Simulation summary

When unstrained NbKO3 (P4mm) is measured, the volume is 12.98 Å³/atom (diffraction). At the rSCAN level, tetragonal perovskite NbKO$_{3}$ (-4.5% uniaxial strain along [001]) shows an average volume per atom of 13 Å^3/atom. According to r²SCAN, Mo$_{2}$Ti$_{2}$C$_{3}$ (C2/m) (+0.75% biaxial strain in the (001) plane) has an average volume per atom of 11 Å^3/atom. At the SCAN+rVV10 level, VNbO$_{5}$ (P2$_{1}$/m) (remark: doubtful: the cell isn't fully relaxed) shows an average volume per atom of 12 Å^3/atom. According to r²SCAN, Ba2Sr2Ag4SbAs3 (Cm) has an average volume per atom of 27 Å^3/atom. According to r²SCAN, Cd$_{3}$SbBr$_{3}$ (Pm) has an average volume per atom of 37 Å^3/atom. According to PET-OMat-S (machine-learned potential), CoCu$_{2}$SiSe$_{2}$Te$_{2}$ (C2) (remark: not the ground state) has an average volume per atom of 24 Å^3/atom. According to r²SCAN, ZrGe$_{2}$C$_{3}$ (Imm2) has an average volume per atom of 13 Å^3/atom. At the r²SCAN level, Cd$_{2}$SrO$_{3}$ (P$\bar{3}$m1) shows an average volume per atom of 14 Å^3/atom. According to r2SCAN+D3(BJ)-ATM, PtLaBr (P$\bar{3}$m1) has an average volume per atom of 30 Å^3/atom. At the PET-OMat-S (machine-learned potential) level, Ca$_{2}$SrO$_{3}$ (P$\bar{3}$m1) (at 2 GPa) shows an average volume per atom of 15 Å^3/atom. According to MS0, Sc$_{3}$As$_{2}$S (Immm) has an average volume per atom of 20 Å^3/atom. According to PET-MAD-S 1.6 (machine-learned potential), Cu$_{2}$SrBa (P4/mmm) has an average volume per atom of 28 Å^3/atom.